Simulation summary

As measured, Sb2Te3 (R-3m) has a volume of 31.24 Å³/atom (diffraction).
Q: What does rev-vdW-DF2 give for Sb$_{2}$Te$_{3}$ (R3m)?
A: The volume per atom is 33.3 Å³/atom.

Task: estimate the r²SCAN+D4 result for AsOBr (P2$_{1}$/c).
Answer: volume per atom 24.2 Å³/atom

Q: What does r²SCAN give for LiAsO2 (Iba2)?
A: The volume per atom is 14.4 Å³/atom.

Q: What does r²SCAN give for Zn$_{2}$LuLa (Fm$\bar{3}$m)?
A: The volume per atom is 23.8 Å³/atom.

Task: estimate the r²SCAN result for NeCaF$_{2}$ (Fm$\bar{3}$m).
Answer: volume per atom 11.5 Å³/atom

Q: What does r²SCAN give for PdCd$_{4}$S$_{4}$ (P$\bar{4}$3m)?
A: The volume per atom is 23.9 Å³/atom.

Q: What does r²SCAN give for UW4C4 (P4/m)?
A: The volume per atom is 12.3 Å³/atom.

Task: estimate the r²SCAN result for AlHgF$_{4}$ (P$\bar{1}$).
Answer: volume per atom 14.9 Å³/atom

Q: What does r²SCAN+rVV10 give for TiCuBe2 (P4/mmm)?
A: The volume per atom is 11.1 Å³/atom.

Task: estimate the r²SCAN result for HF (Cmc2$_{1}$).
Answer: volume per atom 8.7 Å³/atom

Q: What does r²SCAN+rVV10 give for NbRbCl$_{6}$ (F$\bar{4}$3m)?
A: The volume per atom is 30.1 Å³/atom.

Q: What does r²SCAN+rVV10 give for CsGeI$_{2}$Br (Pc)?
A: The volume per atom is 39.6 Å³/atom.